Sn4SI6 (C2/m): calculated and measured properties

Volume: calculated: r²SCAN+rVV10 35.82 Å³/atom | lab: 35.67 Å³/atom (diffraction)